Calculated properties

formula	space group	case	method	remark	result	measured
ordered GaTe$_{0.25}$Se$_{0.75}$	No. 8	-	r2SCAN+D3(BJ)	-	volume 26.0 Å³ per atom	-
Ba2SrZr3O9	P-3m1	-	rigid-ion Morse (force field)	-	volume 14.6 Å³ per atom	-
TiVSi$_{4}$(010) surface	No. 38	6.9 Å thick	DFT (LDA)	-	density of states within about 0.2 eV of the Fermi level 0.520 states/eV per atom	-
ordered Hf$_{0.5}$Ti$_{0.5}$O$_{2}$	No. 113	neutral Ti$_\text{Hf}$ defect, 24-atom simulation cell, with respect to the elemental phases	PET-MAD-S 1.6 (machine-learned potential)	-	formation energy 1.41 eV	-
TaMoN$_{2}$	No. 164	-	SevenNet-l3i5 (machine-learned potential)	-	bulk modulus 237 GPa	-
3R-MoS$_{2}$	No. 160	-	DFT (LDA)	-	volume 16.9 Å³ per atom	volume = 17.61 Å³/atom (diffraction)
WMo$_{2}$	No. 164	Zr$_\text{W}$ defect, 1 out of 9	DFT-PBEsol	-	lattice constant a 4.445 Å; lattice constant c 2.736 Å; mean distance from the doped site to its 8 nearest neighbours 2.768 Å; change in volume per atom 1.026 %	-
MoWS4	P-6m2	-	PBE+D3(BJ)	-	computed widest gap near the Fermi level 0.818 eV; computed gap between filled and empty levels 0.818 eV	MoWS4 (alloy, P63/mmc): band gap = 1.4 eV (photoluminescence at ambient conditions)
Bi4S3Te3	C2/m	sheet, 2 layers	PBE+D3(BJ)	-	cleavage energy 0.38 J/m²	-
corundum-type In$_{2}$O$_{3}$(0001) surface	-	14.8 Å thick	DFT-PBE	-	electron affinity 5.15 eV	In2O3 (Ia-3): electron affinity = 4.5 eV
Y$_{2}$Sc$_{2}$Si$_{3}$(11-20) surface	No. 187	11.8 Å thick	DFT-PBEsol	-	density of states within about 0.2 eV of the Fermi level 0.673 states/eV per atom	-
beta-Si$_{3}$N$_{4}$(0001) surface	-	5.9 Å thick	DFT-r2SCAN	-	ionization potential 6.40 eV	-
Cd$_{2}$PI(11-20) surface	No. 156	4.3 Å thick	HSE06@PBE	-	computed smallest direct gap 3.349 eV	-
MnFeGa2F10	C2/m	-	DFT-HSE06	-	largest spin moment on one atom 4.165 μB	-
C11b WSi$_{2}$	-	-	BLYP	doubtful: it includes the strain energy of another functional's geometry	formation energy 0.07 eV per atom	formation enthalpy = -92 kJ/mol (MoSi2-type, C11b, 298 K)
HfCd	-	(110) thin film, thickness ≈ 9 Å, indexed as {100} in the underlying cubic cell	DFT-PBEsol	-	lattice constant a 4.277 Å; lattice constant b 9.041 Å; mean distance to the nearest neighbour 2.966 Å; height between the outermost atoms 6.299 Å	-
ordered Cd$_{0.5}$Mg$_{0.5}$BrI	No. 25	Te$_\text{Br}$ defect (next to 2 Cd), 12.5% Te doping	PBE+D3	-	net spin moment of the cell 1 μB; largest spin moment on one atom 0.789 μB	-
beta-MoB2	R-3m	(11-20) surface, 6.0 Å film	DFT-PBEsol	-	density of states within about 0.2 eV of the Fermi level 0.455 states/eV per atom	-
ZrSn$_{3}$Se$_{8}$	No. 164	atomically thin sheet, 1L	PBE+D3(BJ)	-	ionization potential 5.94 eV	-
tetragonal PbO	-	neutral V$_\text{O}$ defect, -1.5% biaxial strain in the (001) plane, 32-atom supercell	DFT (LDA)	-	computed gap between filled and empty levels 0.000 eV	-
ilmenite-type ZnGeO3	R-3	neutral Zn vacancy, 40-atom cell, from the pure elements	AM05	doubtful: it includes the strain energy of another functional's geometry	formation energy 6.16 eV	-
AlCl3 (aluminum chloride)	C2/m	zinc on the aluminum site, 25% Zn-doped, under -1.5% (001) epitaxial strain	DFT-r2SCAN	-	computed widest gap near the Fermi level 5.555 eV; computed gap between filled and empty levels 0.000 eV	-
ordered Al$_{0.375}$In$_{0.125}$Ga$_{0.5}$Sb	No. 1	-	DFT-PBEsol	-	formation energy -0.09 eV per atom	-
4H-ZnS	-	neutral V$_\text{Zn}$ defect (site 2 of 2), 32-atom supercell	DFT-PBEsol	doubtful: the moment doesn't fit the electron count, so bands are partly filled on this k-mesh	net spin moment of the cell 0.651 μB; largest spin moment on one atom 0.071 μB	-
CsNa$_{4}$Ba	No. 187	-	DFT-PBEsol	-	density 2.111 g/cm³; mean distance to the nearest neighbour 3.859 Å; lattice constant a 7.413 Å; lattice constant c 11.97 Å; mean distance from Cs to its 16 nearest neighbours 4.386 Å	-
BiSbSe$_{2}$Te	No. 12	atomically thin sheet, 1L	PBE+D3(BJ)	-	cleavage energy 0.41 J/m²	-
Li$_{4}$BaN$_{2}$	No. 141	-	PBE+D4	-	mean electron effective mass 0.30 electron masses	-
ThRu2Ge2	I4/mmm	(100) surface, 4.2 Å film	DFT-PBEsol	-	computed band gap 0.00 eV	-
MnPtS$_{4}$	No. 10	atomically thin sheet, 2-layer stack	LDA (VWN)+U	-	largest spin moment on one atom 3.425 μB	-
SbSI	No. 62	-	DFT (LDA)	doubtful: it includes the strain energy of another functional's geometry	formation energy -0.74 eV per atom	SbSI (phase not stated): formation enthalpy = -25.4 kcal/mol (vapour pressure measurement)
Ir$_{3}$CuCo$_{2}$Al$_{6}$(10-10) surface	No. 164	7.3 Å thick	DFT-PBE	-	density of states within about 0.2 eV of the Fermi level 0.469 states/eV per atom	-
Hf2ZrS6	-	sheet	SevenNet-l3i5 (machine-learned potential)	-	mean in-plane Young's modulus of the sheet 66.03 N/m	-